* tetragonal Mo3Au2 (space group I4/mmm): optB86b-vdW mean density of states in a window of roughly ±0.2 eV centred on EF 0.779 states/eV per atom
* cubic SrMgTl2 (space group Fm-3m): TPSS volume 28.5 Å³/atom
* tetragonal Sr2ScO3H (space group I4mm): r2SCAN+D3(BJ) electron effective mass 1.95 mₑ
* monoclinic Li2HgGeS2Se2 (space group C2): DFT (r2SCAN) calculated density 4.623 g cm⁻³, average distance from each atom to its closest neighbor 2.353 Å, lattice constant a 12.60 Å, b-axis lattice constant 5.694 Å, cell length c 5.683 Å, β angle of the conventional unit cell 116.2 deg
* tetragonal HfGe2SiO8 (space group I-4m2): PET-OMat-S (machine-learned potential) volume 10.9 Å³/atom
* Co2RhNi3Mg6 (space group Immm), +2% biaxial strain in the (001) plane: DFT-PBEsol (remark: without LO-TO splitting) highest optical phonon frequency at Γ 330 cm-1
* orthorhombic Pd5Al3 (space group Cmmm): PET-OMAD-S (machine-learned potential) shear modulus (VRH average) 67.03 GPa, Young's modulus (Voigt–Reuss–Hill average) 177.4 GPa, Poisson's ratio (Voigt–Reuss–Hill average) 0.323, polycrystalline longitudinal elastic wave velocity vl 5.338 km/s, aggregate shear-wave velocity VS 2.729 km/s, Debye temperature (elastic) 376.4 K
* orthorhombic CsPbBr3: MACE-MPA-0 (machine-learned potential) formation energy per atom -1.48 eV/atom
* tetragonal Sr2ZnSe2F2 (space group P-4m2): DFT (r2SCAN) volume 20.7 Å³/atom
* tetragonal Ti2FeIr2PdAl2 (space group P-4m2), biaxial ε∥ = +1%, (001) plane: MN15-L mean density of states in a window of roughly ±0.2 eV centred on EF 0.532 states/eV per atom, spin polarisation in the vicinity of the Fermi level -8.23 %, largest single-site spin moment (m_max) 2.409 μB
* trigonal Pt3Si2 (space group P-3m1): DFT-PBEsol formation energy per atom -0.55 eV/atom
* tetragonal InBN2 (space group P-4m2), under an applied pressure of 3 GPa: DFT (r2SCAN) calculated bandgap 1.17 eV
* monoclinic Li3TaO4 (space group C2/m), biaxial ε∥ = -1%, (001) plane: DSH calculated bandgap 5.42 eV; vs experiment: unstrained Li3TaO4 (alloy, Fm-3m): band gap = 4.65 eV
* K3RbAg2Bi2 (space group Pm): DFT-PBEsol (remark: without LO-TO splitting) highest optical phonon frequency at Γ 170 cm-1
* orthorhombic ZrAuIn (space group Cmcm): hybrid DFT (HSE06) (remark: doubtful: it includes the strain energy of another functional's geometry) total energy with respect to the F-43m structure 101.3 meV per atom
* perovskite KTaO3, starting from the Pm-3m structure: DFT-PBEsol shear modulus (VRH average) 129.0 GPa, Young's modulus (Voigt–Reuss–Hill average) 319.6 GPa, c11 455.7 GPa, c12 78.12 GPa, c44 99.50 GPa; vs experiment: shear modulus = 124 GPa, Young's modulus = 316 GPa, C11 = 431 GPa (cubic, single crystal, 298 K), C12 = 103 GPa (cubic, single crystal, 298 K), C44 = 109 GPa (cubic, single crystal, 298 K)
* RbCdIrH6 (space group F-43m): PET-MAD-S 1.6 (machine-learned potential) formation energy per atom -0.09 eV/atom
* trigonal Hf2ZrSnSe8 (space group P3m1): r2SCAN+D3(BJ) formation energy per atom -1.28 eV/atom
* RuPtO4 (space group Cmmm): WC volume 10.6 Å³/atom
* orthorhombic V3B4 (space group Immm): DFT (r2SCAN) electrical resistivity at 300 K 10.2 micro-ohm cm
* tetragonal Al3PSb2 (space group I-4m2): DFT (r2SCAN) lattice constant a 4.203 Å, cell length c 17.82 Å, calculated density 3.751 g cm⁻³, average distance from each atom to its closest neighbor 2.545 Å, minimum first-shell distance around P 2.452 Å, largest P–ligand distance in the first coordination shell 2.452 Å
* Cs2Y2MgZnSe6 (space group Amm2): PET-MAD-S 1.6 (machine-learned potential) formation energy per atom -1.77 eV/atom
* MgCdZnSe3 (space group Cm): DFT (r2SCAN) lattice constant a 7.229 Å, b-axis lattice constant 4.176 Å, cell length c 10.58 Å, calculated density 4.687 g cm⁻³, average distance from each atom to its closest neighbor 2.531 Å, average distance d_avg from Se to the 4 nearest atoms 2.565 Å
* Zn4SSe3 (space group I-42m): DD-r2SCANH calculated smallest direct gap 3.034 eV
* orthorhombic Sr2Ni2Si5Ge (space group Amm2): DFT-PBEsol mean density of states in a window of roughly ±0.2 eV centred on EF 0.307 states/eV per atom
* CaBiS2Br (space group C2/m): optB88-vdW electron effective mass 0.37 mₑ
* CrGa (space group P213): r2SCAN+rVV10 (remark: not the ground state; doubtful) mean density of states in a window of roughly ±0.2 eV centred on EF 0.898 states/eV per atom
* Ta2AlC MAX phase, biaxial ε∥ = -1.2%, (10-10) plane: PBEsol+SOC calculated bandgap 0.00 eV; vs experiment: unstrained Ta2AlC (211 MAX phase, P63/mmc): band gap = 0 eV (a metal, no gap)
* MoBr3 (space group C2/m), on the lattice of MoCl3: DFT (r2SCAN) net magnetic moment μ 0.00 μ_B/atom
* wurtzite GaN (space group P63mc): PBEsol+D3 calculated smallest direct gap 1.970 eV; vs experiment: band gap = 3.5 eV (wurtzite, 300 K)
* Sr2FeCuO6 (space group R-3): rev-vdW-DF2 net magnetic moment μ 0.33 μ_B/atom
* orthorhombic Ba3Cu2O5 (space group Immm): DFT-PBEsol Debye temperature (elastic) 355.2 K